First-principles data

| compound | space group | system | theory | result | measured |
|---|---|---|---|---|---|
| HI | Cmc21 | - | HSE06+D3 | net spin moment 0.00 μ_B/atom | - |
| Na9Au | P63/m | no spin | r2SCAN | mean atomic volume 34.1 Å^3/atom | - |
| NbAgRb2S4 | Fddd | - | r2SCAN | E_coh per atom 4.03 eV per atom | - |
| LiH6AsO6 | P3 | gap: HSE06, wavelength: 589, thickness: 500 | r²SCAN+rVV10 with independent particles and HSE06's gap, at 589 nm | index of refraction at λ = 589 nm (if hν is below the direct bandgap) 1.67; Δn at 589 nm (for hν < direct E_g) 0.025 | - |
| IrLi4N2 | Immm | - | r2SCAN | modulus of rigidity 32 GPa; E-modulus 79 GPa | - |
| LiNaTe | P6_3mc | - | r²SCAN+rVV10 | ΔH_f -1.13 eV per atom | - |
| SnCuY | P6_3mc | - | r2SCAN | density ρ 6.98 g/cm^3; E_coh per atom 4.43 eV per atom; DOS at the Fermi level 0.12 per eV per atom | - |
| AgKCs2F6 | I4/mmm | - | r²SCAN+rVV10 | mean atomic volume 19.3 Å^3/atom | AgKCs2F6 (Fm-3m): volume = 19.31 Å³/atom (diffraction) |
| Ga4Ir2Mg | P4/mmm | - | r2SCAN | mean atomic volume 15.7 Å^3/atom | - |
| Mg2NiO5B | Pbam | double counting: following, kelvin: 600 | PBEsol+DMFT at 600 K, paramagnetic | PM-phase electronic gap within DMFT 0.0 eV; largest long-lived local moment of the paramagnet along a single axis from dynamical mean-field theory 1.0 μ_B; highest DMFT-calculated instantaneous local moment along the quantization axis 1.36 μ_B | - |
| Cr2CCl2 | P-3m1 | - | r²SCAN+rVV10 | calculated energy band gap 1.37 eV | - |
| PtLiGe | P4/nmm | - | the learned potential PET-MAD, at its own relaxed structure and not DFT's | volume after relaxation with a machine learning potential 16.94 Å^3/atom; formation energy ΔE_f with structures relaxed and evaluated by a machine-learned interatomic potential -0.564 eV per atom; MLIP energy above competing phases (MLIP-relaxed structures) 106 meV/atom | - |
| Be2Th3Si2C | R-3m | - | r2SCAN | ΔH_f -0.62 eV per atom | - |
| CuScS2 | I-42d | - | HSEsol | ΔH_f -1.35 eV per atom | - |
| K4TiMn2As4 | I-42m | - | r²SCANh | net spin moment 0.00 μ_B/atom | - |
| 2H-tungsten telluride | - | - | r²SCAN+rVV10 | mean atomic volume 25.8 Å^3/atom | - |